Calculated properties

When a Zr(Hf) center in Hf₂CSn MAX phase (6.25% Zr) is calculated with r2SCAN meta-GGA (remark: doubtful: differences from other cells or methods may come from unequal k-meshes, smearings or other settings), the lattice constant a is 3.330 Å, the lattice constant c is 14.44 Å and the change in volume per atom is 0.383 %.
We ran DFT (PBEsol) on a Fe(In) center (site 2 of 5) in monoclinic In₅N₂As₃ in Cm, monoclinic (1 in 15) and found that its lattice constant a is 6.788 Å, its lattice constant b is 3.919 Å, its lattice constant c is 16.80 Å, its mean distance from the doped site to its 4 nearest neighbours is 2.153 Å and its change in volume per atom is -2.146 %.
When rhombohedral MnAsO₃ in R3m, rhombohedral is calculated with DFT (PBEsol), the lattice constant a is 5.469 Å, the lattice constant c is 7.234 Å, the density is 4.728 g/cm³, the mean distance to the nearest neighbour is 1.873 Å and the shortest distance between two atoms is 1.857 Å.
When Cu2InGaO4 in P-3m1 is calculated with DFT (PBEsol), the lattice constant a is 3.138 Å, the lattice constant c is 11.54 Å, the density is 6.338 g/cm³, the mean distance to the nearest neighbour is 1.899 Å and the shortest distance between two atoms is 1.833 Å.
We ran r2SCAN meta-GGA on a Sb(Te) center in monoclinic silver(I) telluride (1 in 8) and found that its lattice constant a is 7.968 Å, its lattice constant b is 4.484 Å, its lattice constant c is 9.067 Å, its mean distance from the doped site to its 8 nearest neighbours is 2.894 Å and its change in volume per atom is -0.994 %.
When orthorhombic tantalum nickel sulfide (Ta₂NiS₅) in Cmcm, orthorhombic is calculated with PBE+D3(BJ), the lattice constant a is 3.365 Å, the lattice constant b is 11.99 Å, the lattice constant c is 15.01 Å, the density is 6.370 g/cm³, the mean distance to the nearest neighbour is 2.338 Å and the mean spacing of the layers is 5.995 Å. In experiments on it, a = 3.415, b = 12.146, c = 15.097 Å (orthorhombic, earlier experimental structure determination, on the paper's own axes).
We ran r2SCAN meta-GGA on Br substituting for Te in LaTeCl in Pnma (12.5% Br) and found that its lattice constant a is 8.028 Å, its lattice constant b is 4.495 Å, its lattice constant c is 9.448 Å, its mean distance from the doped site to its 13 nearest neighbours is 3.589 Å and its change in volume per atom is -0.843 %.
When monoclinic TaSbO₅ in Pm, monoclinic is calculated with DFT (PBEsol), the lattice constant a is 3.862 Å, the lattice constant b is 3.826 Å and the lattice constant c is 6.738 Å.
We ran DFT (PBEsol) on a Sn(Ti) center in cubic RbKTiCl₆ in F-43m, cubic (1 in 4) and found that its lattice constant a is 9.836 Å, its mean distance from the doped site to its 6 nearest neighbours is 2.439 Å and its change in volume per atom is 1.668 %.
When zinc-blende ZnS is calculated with r2SCAN meta-GGA, the lattice constant a is 5.385 Å. In experiments on it, a = 5.409 Å (sphalerite, 298 K).
We ran DFT-LDA on a Zr(Sc) center in rhombohedral ScAlN₂ in R-3m, rhombohedral (under +2% of biaxial strain in the (0001) plane ({111} on the underlying cubic axes), 1 in 8) and found that its lattice constant a is 3.062 Å, its lattice constant c is 29.21 Å, its mean distance from the doped site to its 6 nearest neighbours is 2.195 Å and its change in volume per atom is 0.433 %.
When a Ga(Si) center in monoclinic Pt₄GeSi in C2/m, monoclinic (1 in 4) is calculated with DFT (PBE), the lattice constant a is 7.331 Å, the lattice constant b is 4.013 Å, the lattice constant c is 7.344 Å, the mean distance from the doped site to its 8 nearest neighbours is 2.559 Å and the change in volume per atom is 0.718 %.
When a Bi(Si) center in tetragonal PbSiGe₂ in P-4m2, tetragonal (1 in 8) is calculated with DFT (PBEsol), the lattice constant a is 4.210 Å, the lattice constant c is 6.023 Å, the mean distance from the doped site to its 4 nearest neighbours is 2.785 Å and the change in volume per atom is 3.190 %.
When tetragonal Nb₂Ru₃Co₃ in P-4m2, tetragonal is calculated with DFT (PBEsol), the lattice constant a is 3.741 Å and the lattice constant c is 7.408 Å.
We ran DFT-LDA on a W(Nb) center in tetragonal niobium monophosphide (NbP) in I4₁md, tetragonal (1 in 18) and found that its lattice constant a is 3.291 Å, its lattice constant c is 11.22 Å, its mean distance from the doped site to its 6 nearest neighbours is 2.477 Å and its change in volume per atom is -0.545 %.
We ran DFT (PBE) on rhombohedral In₂Ga₂PAs₃ in R3m, rhombohedral and found that its lattice constant a is 4.179 Å and its lattice constant c is 41.14 Å.